Computed values

1. GeSi4C4Sn (Imm2), +2% biaxial strain in the (001) plane: GFN1-xTB (tight binding) atomic volume 14 A^3/atom
2. In2SeS, sheet: LDA (remark: without LO-TO splitting) highest phonon wavenumber at q = 0 (without LO–TO splitting) 280 cm^-1
3. stannite-type Cu<sub>2</sub>Se<sub>4</sub>SnZn, under biaxial strain of +1% in the (100) plane: PBEsol calculated band-gap energy 0.0 eV; vs expt.: unstrained Cu2Se4SnZn (tetragonal (kesterite or stannite), I-4): band gap 0.93 eV (300 K, spectroscopic ellipsometry)
4. willemite-II N<sub>4</sub>Si<sub>3</sub> (I-43d, #220), ε_[001] = +1.6%, uniaxial: PBE calculated band-gap energy 4.0 eV; vs expt.: unstrained N4Si3 (amorphous): band gap 5.0 eV (stoichiometric)
5. Hf<sub>3</sub>O<sub>8</sub>Sn (Amm2, #38), under biaxial strain of +2.4% in the (001) plane: LDA atomic volume 11 A^3/atom
6. L11 CoPt (R-3m, #166): EAM (force field) atomic volume 13 A^3/atom; vs expt.: CoPt (P4/mmm): volume 13.34 Å³/atom (diffraction)
7. BN, sheet, +2.4% uniaxial strain along a shortest lattice vector, other dimensions held: non-SCC DFTB+LJ (tight binding) (remark: without LO-TO splitting) highest phonon wavenumber at q = 0 (without LO–TO splitting) 1347 cm^-1
8. STeZn<sub>2</sub> (P3m1, #156): PET-OMAD-S (machine-learned potential) atomic volume 23 A^3/atom
9. MgO<sub>2</sub>Sn (P4mm, #99), 4 GPa: PBE0@PBE calculated lowest direct bandgap 3.078 eV
10. BaF<sub>2</sub> (Fm-3m, #225), cell parameters taken from SrF<sub>2</sub>: PBE (remark: doubtful; without LO-TO splitting) highest phonon wavenumber at q = 0 (without LO–TO splitting) 328 cm^-1; vs expt.: unstrained BaF2 (fluorite, Fm-3m): highest zone-centre phonon 240.9 cm⁻¹ (single crystal, 300 K, Raman spectroscopy)
11. Pb<sub>4</sub>S<sub>3</sub>Se (Pmmm, #47), under biaxial strain of -2.4% in the (001) plane: r2SCAN a-axis lattice constant 4.160 angstrom, b 5.883 angstrom, c 8.686 angstrom, mass density 7.843 g/cm^3, mean nearest-neighbour (NN) spacing 2.942 angstrom, min. S–1NN distance 2.942 angstrom
12. HgS<sub>3</sub>Se<sub>2</sub>Zn<sub>4</sub> (R3m, #160): PBEsol ΔE<sub>f</sub> -0.6 eV atom⁻¹